Simulation summary

## PtTe2 (P-3m1), +2% uniaxial strain along [0001]
r2SCAN+D3(BJ) results
density of states within about 0.2 eV of the Fermi energy: 0.389 states/eV per atom
avg. Fermi velocity v_F: 5.455 10⁵ m/s
energy difference ΔE with respect to the unstrained lattice: 0.895 meV atom⁻¹
uniaxial stress σ (positive in tension): 0.606 GPa

## HfNbSn2Te8 (Cm)
PBE+D3(BJ) results
mean atomic volume: 29.4 Å3/atom

## MgSnO2 (P4mm), at 2 GPa
DFT-LDA results
mean atomic volume: 15.4 Å3/atom

## Ga3AlN2P2 (P3m1)
PET-OMat-S (machine-learned potential) results
mean atomic volume: 15.8 Å3/atom

## Rb5Br4I (P4/mmm), P = 1.5 GPa
HSE06@PBE results
computed direct gap E_g,dir: 4.806 eV

## zincblende zinc monosulfide (F-43m), biaxially strained by -0.5% in the (111) plane
DFT-LDA results
computed band-gap energy: 2.07 eV
measured: unstrained ZnS (zincblende, F-43m): band gap = 3.8 eV (direct)

## CuO (copper monoxide) (P42/mmc)
DFT (PBE) results
density of states within about 0.2 eV of the Fermi energy: 0.566 states/eV per atom
avg. Fermi velocity v_F: 2.915 10⁵ m/s

## RbAgF3 (Pm-3m), initialized in the I4/mcm phase
DFT (PBE) results
relative total energy (Pm-3m phase taken as zero): -0.48 meV atom⁻¹
Poisson's ratio (Voigt–Reuss–Hill average): 0.341
longitudinal wave velocity of the polycrystalline aggregate: 4.189 km/s
transverse wave speed c_T in a polycrystalline solid: 2.059 km/s
θ_D from the mean sound velocity: 264.7 K

## CdBi2O6 (P42/mnm)
MACE-MPA-0 (machine-learned potential) results
mean atomic volume: 14.7 Å3/atom
measured: CdBi2O6 (P321): volume = 13.93 Å³/atom (diffraction)

## NaLi5Bi2 (P3m1)
HSE06 hybrid DFT results
computed direct gap E_g,dir: 1.067 eV

## Sc3Ta3Cd2 (P-4m2)
DFT (PBE) results
computed band-gap energy: 0.00 eV

## SnGeSe2, free-standing 2D crystal, biaxially strained in plane by +3.6%
DFT-LDA results
IP: 5.17 eV